First-principles data

Formula & Symmetry & Case & Functional & Remark & Result & experimental value \\
\hline
SnBi$_4$S$_7$ (tin bismuth sulfide) & P-3m1 & As$_\text{S}$ (site 2 of 4), 1 in 21 & r²SCAN+rVV10 & - & cell parameter a 4.024 angstrom; length of lattice vector c 22.08 angstrom; mean distance between the dopant and its 3 nearest neighbours 2.789 angstrom; relative change in volume per atom 0.002 % & - \\
Mg-Y-Cu compound Mg$_3$Y$_2$Cu & P6$_3$/mmc & - & r²SCAN & - & cell parameter a 5.889 angstrom; length of lattice vector c 9.297 angstrom; density 3.738 g/cc; average nearest-neighbor distance 3.024 angstrom; shortest interatomic distance d$_{min}$ 2.860 angstrom & - \\
Ti$_6$TaSiC$_4$ & P-6m2 & - & r²SCAN & - & cell parameter a 3.044 angstrom; length of lattice vector c 18.66 angstrom & - \\
Bi$_2$OS$_2$ & P4/nmm & - & r²SCAN+D3(BJ) & - & cell parameter a 3.947 angstrom; length of lattice vector c 13.90 angstrom; density 7.636 g/cc; average nearest-neighbor distance 2.499 angstrom; average distance d$_{avg}$ from Bi to the 4 nearest atoms 2.538 angstrom & a = 3.961, c = 13.808 Å (powder XRD) \\
TiMo$_2$CrN$_4$ (titanium molybdenum chromium nitride) & Cm & - & PBEsol & - & cell parameter a 4.873 angstrom; lattice constant b 2.814 angstrom; length of lattice vector c 10.87 angstrom & - \\
ScVF$_6$ (scandium vanadium fluoride) & Fm-3m & - & r²SCAN & - & cell parameter a 7.882 angstrom & - \\
Rb$_2$In$_2$As$_2$O & C2/m & N$_\text{O}$, 1 in 4 & r²SCAN & - & cell parameter a 13.14 angstrom; lattice constant b 4.298 angstrom; length of lattice vector c 8.128 angstrom; mean distance between the dopant and its 2 nearest neighbours 2.114 angstrom; relative change in volume per atom 0.722 % & - \\
IrO2 & P42/mnm & Ga substituting for Ir, 1 in 8 & r²SCAN & - & cell parameter a 4.506 angstrom; length of lattice vector c 3.155 angstrom; mean distance between the dopant and its 6 nearest neighbours 1.973 angstrom; relative change in volume per atom -0.816 % & - \\
Ca$_5$Ge$_3$ (calcium germanide) & I4/mcm & Pb$_\text{Ge}$ (8-fold site), 1 in 12 & r²SCAN & - & cell parameter a 7.720 angstrom; length of lattice vector c 14.92 angstrom; mean distance between the dopant and its 8 nearest neighbours 3.376 angstrom; relative change in volume per atom 1.512 % & - \\
CaFe$_2$SiP & I4mm & - & r²SCAN & - & cell parameter a 3.870 angstrom; length of lattice vector c 9.723 angstrom & - \\
Hf2Ge & I4/mcm & Sr substituting for Hf, 1 in 16 & r²SCAN & - & cell parameter a 6.663 angstrom; length of lattice vector c 5.342 angstrom; mean distance between the dopant and its 15 nearest neighbours 3.293 angstrom; relative change in volume per atom 2.928 % & - \\
Ti-Fe-In compound TiFe$_4$In & F-43m & - & r²SCAN & doubtful & cell parameter a 6.912 angstrom & - \\